Simulation summary

PET-OMat-S (machine-learned potential) gives the neutral point defect W(S) in a sheet of WSSe (36-atom cell, chemical potentials of the pure elements) a formation energy of 6.1 eV. LDA gives a (010)-oriented lanthanum tantalate surface [C2/c] (17.1 Å thick film) a calculated band gap of 3.7 eV. PBE+D3(BJ) predicts that a sheet of Sb2Se3 [Pnma] (1 layer) has an electron affinity of 4.4 eV. In experiments on Sb2Se3 (Pnma), the electron affinity is 4.15 eV. LDA predicts that beta-cobalt has a magnetic moment of 1.6 μB/atom. In the lab, it shows a saturation moment per atom of 1.7 μB (close-packed cubic). GGA-PBEsol gives a neutral Li vacancy (site 1 of 5) in Li4Mg2SiSn [Cmm2] (32-atom cell, from the pure elements) a formation energy of 0.2 eV. r²SCAN gives the neutral point defect V(Se) (site 2 of 3) in Cd5ZnSe3Te3 [Cm] (36-site supercell) a mean outward shift of the defect site's first shell of neighbours of -0.246 Å and a largest shift of a host atom of 0.806 Å. GGA-PBE predicts that the point defect Bi(Pb) in PZT 50/50 [I4mm] (12.5% Bi substitution) (remark: doubtful: the moment doesn't fit the electron count, so bands are partly filled on this k-mesh) has a net spin moment of the cell of 0.703 μB and a largest spin moment on one atom of 0.261 μB. GGA-PBEsol predicts that ZrPtGe [F-43m] has a volume of 19 Å³/atom. Experiment gives ZrPtGe (Pnma) a volume of 16.91 Å³/atom (295 K, diffraction). GGA-PBEsol predicts that a (100)-oriented LaNiBP surface [P4/nmm] (10.1 Å thick film) has a calculated band gap of 0.0 eV. WC gives a (001)-oriented B20 manganese monosilicide surface (8.9 Å thick film) a work function of 4.3 eV. GGA-PBE gives a (001)-oriented α-Sr2CrO4 surface (12.7 Å thick film) a surface energy of 0.6 J/m2. GGA-PBEsol predicts that the (001) surface of In [I4/mmm] (11.2 Å film) has a surface energy of 0.5 J/m2. When In (I4/mmm) is measured, the mean surface energy is 0.63 J/m² (generally measured just below the melting point). HSE06@PBE gives an isolated sheet of Bi2InSbTe6 (remark: doubtful) an ionization potential of 5.2 eV. LDA gives an isolated sheet of tin monoxide [Pnma] (layer count 4) an ionization potential of 5.2 eV. Experiment gives SnO (P4/nmm) an ionisation energy of 4.65 eV (film, p-type, measured in air, photoelectron spectroscopy in air). BLYP predicts that the neutral point defect V(Mn) (site 1 of 2) in alpha-manganese(III) oxide [Ia-3] (40-site supercell) has a net spin moment of the cell of 57 μB and a largest spin moment on one atom of 3.673 μB. rVV10 predicts that SnSb2Te4 [R-3m] (remark: doubtful: the gap is so narrow that the bands may be crossed or inverted) has a calculated smallest direct gap of 0.106 eV.